1. AuCuCs2O2 (space group #69): HSE06 calculated E_g 2.47 eV
2. SnCl2 (space group #157): r²SCAN+rVV10 atomic volume 26.0 Å³/atom [observed: SnCl2 (Pnma): volume 26.49 Å³/atom (diffraction)]